DFT results

Experimentally, Na5Al3F14 (P4/mnc) has a = 7.019, c = 10.41 Å (chiolite). At the SCAN level, Na5Al3F14 (space group P4/mnc) shows an a-axis lattice constant of 6.917 Å and a c-axis lattice parameter of 10.293 Å. When AuLaSb2 (P4/nmm) is measured, a = 4.434, c = 10.472 Å (tetragonal ZrCuSi2 type, powder XRD). At the vdW-DF2 level, AuLaSb₂ (space group P4/nmm) shows an a-axis lattice constant of 4.701 Å and a c-axis lattice parameter of 10.745 Å. Experimentally, NiMn (P4/mmm) has a = 2.61, c = 3.49 Å (diffraction). At the vdW-DF2 level, NiMn (space group P4/mmm) shows an a-axis lattice constant of 2.622 Å and a c-axis lattice parameter of 3.653 Å. Experimentally, NbCo2 (Fd-3m) has a = 6.755 Å (MgCu2 type). According to optB86b-vdW, C15 NbCo2 (space group Fd-3m) has an a-axis lattice constant of 6.683 Å. In the lab, BaHgSe2 (Pmc21) shows a = 4.358, b = 14.881, c = 7.59 Å (153 K, diffraction, on the paper's own axes). At the DFT (r2SCAN) level, BaHgSe2 (space group Pmc21) shows an a-axis lattice constant of 4.424 Å, a cell parameter along the b axis of 15.045 Å and a c-axis lattice parameter of 7.698 Å. Experimentally, YSi2 (P6/mmm) has a = 3.85, c = 4.14 Å (AlB2 type). According to DFT (r2SCAN), AlB2-type yttrium disilicide has an a-axis lattice constant of 4.068 Å. In the lab, GeS (Pnma) shows a = 10.494, b = 3.642, c = 4.305 Å (orthorhombic layered, single crystal, 300 K, single-crystal XRD, on the paper's own axes). According to BEEF-vdW, orthorhombic germanium(II) sulfide has an a-axis lattice constant of 11.127 Å, a cell parameter along the b axis of 3.666 Å and a c-axis lattice parameter of 4.607 Å. When MoN (P63mc) is measured, a = 5.742, c = 5.619 Å (hexagonal delta, powder XRD). At the PBE0 level, δ-molybdenum mononitride (space group P6₃mc) shows an a-axis lattice constant of 5.695 Å and a c-axis lattice parameter of 5.602 Å. Experimentally, In2Na2GeS6 (Cc) has a = 12.165, b = 7.821, c = 12.236 Å (single crystal, 293 K, single-crystal X-ray diffraction, on the paper's own axes). According to HSE06+D3, In₂Na₂GeS₆ (space group Cc) has an a-axis lattice constant of 12.124 Å, a cell parameter along the b axis of 7.581 Å, a c-axis lattice parameter of 12.157 Å and an angle between the a and c axes of 109.47 °. In experiments on LaSi (Pnma), a = 8.392, b = 3.999, c = 6.062 Å (X-ray diffraction, on the paper's own axes). At the hybrid DFT (HSE06) level, FeB-type lanthanum monosilicide shows an a-axis lattice constant of 8.366 Å, a cell parameter along the b axis of 4.054 Å and a c-axis lattice parameter of 6.041 Å. Experiment gives Eu2ZnGe2OS6 (P-421m) a = 9.397, c = 6.159 Å (powder XRD). According to rev-vdW-DF2, Eu2ZnGe2OS6 (space group P-421m) has an a-axis lattice constant of 9.343 Å and a c-axis lattice parameter of 6.107 Å. When NiLaO2 (P4/mmm) is measured, a = 3.958, c = 3.363 Å (infinite-layer tetragonal, 300 K, powder XRD). According to hybrid DFT (HSE06), NiLaO₂ (space group P4/mmm) has an a-axis lattice constant of 3.970 Å and a c-axis lattice parameter of 3.330 Å. In the lab, AgGdGe (P-62m) shows a = 7.17, c = 4.241 Å (hexagonal ZrNiAl-type, single crystal, 300 K, powder XRD). At the optB88-vdW level, AgGdGe (space group P-62m) shows an a-axis lattice constant of 7.229 Å and a c-axis lattice parameter of 4.242 Å. In experiments on Co3V (P63/mmc), a = 5.032, c = 12.27 Å (diffraction). According to DFT (PBE), Co₃V (space group P6₃/mmc) has an a-axis lattice constant of 4.976 Å and a c-axis lattice parameter of 12.127 Å. When Rb2ZrF6 (P-3m1) is measured, a = 6.16, c = 4.82 Å (diffraction). At the r2SCAN+D3 level, rubidium hexafluorozirconate (Rb₂ZrF₆) (space group P-3m1) shows an a-axis lattice constant of 6.087 Å and a c-axis lattice parameter of 4.728 Å. In the lab, Co2B (I4/mcm) shows a = 5.016, c = 4.22 Å (CuAl2 type, X-ray powder diffraction). According to revPBE+D3, Co2B (space group I4/mcm) has an a-axis lattice constant of 4.900 Å and a c-axis lattice parameter of 4.177 Å. In the lab, Ca3WO6 (P21/c) shows a = 5.546, b = 5.809 Å (powder X-ray diffraction, on the paper's own axes). According to rVV10, Ca3WO6 (space group P21/c) has an a-axis lattice constant of 5.569 Å, a cell parameter along the b axis of 5.855 Å, a c-axis lattice parameter of 9.765 Å and an angle between the a and c axes of 124.42 °. In the lab, AlSb (F-43m) shows a = 6.136 Å (sphalerite, 298 K). At the hybrid DFT (HSE06) level, aluminium antimonide (AlSb) shows an a-axis lattice constant of 6.171 Å. As measured, FeTi (Pm-3m) has a = 2.975 Å (CsCl type). According to r2SCAN+D3, CsCl-type FeTi has an a-axis lattice constant of 2.923 Å. In the lab, CsIO3 (R3m) shows a = 6.605 Å. According to revTPSS, caesium iodate (CsIO₃) (space group R3m) has an a-axis lattice constant of 6.643 Å and a c-axis lattice parameter of 8.168 Å. Experiment gives ErPO4 (I41/amd) a = 6.863, c = 6.007 Å (zircon). According to SCAN, ErPO4 (space group I41/amd) has an a-axis lattice constant of 6.804 Å and a c-axis lattice parameter of 5.956 Å. Experiment gives PbCl2 (Pnma) a = 7.608, b = 4.525, c = 9.03 Å (on the paper's own axes). According to PBE+D3, cotunnite (lead dichloride) has an a-axis lattice constant of 7.601 Å, a cell parameter along the b axis of 4.541 Å and a c-axis lattice parameter of 9.115 Å. In experiments on Al2O3 (R-3c), a = 4.763 Å (sapphire). At the r2SCAN+D4 level, α-aluminium oxide shows an a-axis lattice constant of 4.748 Å and a c-axis lattice parameter of 12.963 Å. In experiments on GaN (F-43m), a = 4.5 Å (zincblende, 298 K). According to vdW-DF-cx, zincblende gallium mononitride (space group F-43m) has an a-axis lattice constant of 4.513 Å.